With PBEsol, we obtain for Zn6PtGe in #225 (wavelength: 532, thickness: 10) a lowest plasma energy Ep over electric-field directions of 7.30 eV, a reflectance R at λ = 532 nm of 77 %, a negative of the ratio of the real to the imaginary part of the permittivity at 532 nm of 1.29, a L* of 90, a CIELAB a* of -2 and a CIELAB yellow-blue coordinate b* of 4.
With HSE06, we obtain for AcCN2Cl in #11 a computed Eg (direct) of 5.41 eV.
Calculations on HgAsO3 in #162 with a calculation of effective masses (r²SCAN on HSE06's structure, without spin-orbit coupling) yield a smallest principal effective mass of holes of 0.37 m0, a maximum eigenvalue of the hole effective-mass tensor of 1.95 m0, a VB1–VB2 splitting at the VBM of 0.92 eV, a minimum interband spacing to the next-higher band over near-edge electron states of 3.77 eV and a closest approach in energy of the top valence band to the next lower band around the VBM of 0.74 eV.
Calculations on AuScO2 in R-3m with r2SCAN yield an effective mass of electrons of 0.64 m0.
Calculations on Cs2RbKI4 in R-3m with G0W0 with spin-orbit coupling yield a computed band gap of 6.15 eV.
Calculations on HgBaOTe in #36 with derived from G0W0@r²SCAN (with r²SCAN's spin-orbit coupling added) yield a computed absolute difference between the G0W0+SOC band gap and 1.7 eV of 0.08 eV.
Calculations on α-potassium ditelluride with an independent-particle absorption spectrum (r²SCAN+rVV10, shifted to HSE06's gap) yield a Δn(589 nm) of 1.208, a real part of the complex refractive index at 589 nm of 2.40 and a computed absorption onset relative to the band gap of 2.01 eV.
With r²SCAN+rVV10, we obtain for CaCuICl2 in P-3m1 an effective mass of electrons of 0.96 m0.
Calculations on lead hafnate in #167 with r²SCAN+rVV10 yield an E_f of -2.81 eV/atom.
Calculations on NaLiBe2F6 in C2/c with r2SCAN yield a density of 2.75 g cm⁻³, an energy above the convex hull of competing phases of -13 meV per atom and a cohesive energy of 4.92 eV/atom.
With r2SCAN, we obtain for rhombohedral aluminum carbide a computed band gap of 1.70 eV. Experiment gives it a band gap of 2.3 eV (single crystal, optical absorption).
With HSE06, we obtain for SnNH3Br2 in #8 a computed Eg (direct) of 3.47 eV.
Calculations on ZnNa2GeSe4 in #82 with r²SCAN+rVV10 yield a mean atomic volume of 25.7 A^3/atom.
With r2SCAN, we obtain for AlBO3 in Imm2 an optical dielectric constant of 2.34, a frequency of the lowest Γ-point optical mode of -57 cm⁻¹ and a highest optical phonon frequency for q → 0 including the nonanalytic term of 1702 cm⁻¹.
Calculations on SnI2·2H2O in #42 with rev-vdW-DF2 yield a mean atomic volume of 19.5 A^3/atom.
Calculations on AuBaI3 in #8 with r2SCAN yield a computed Eg (direct) of 3.69 eV.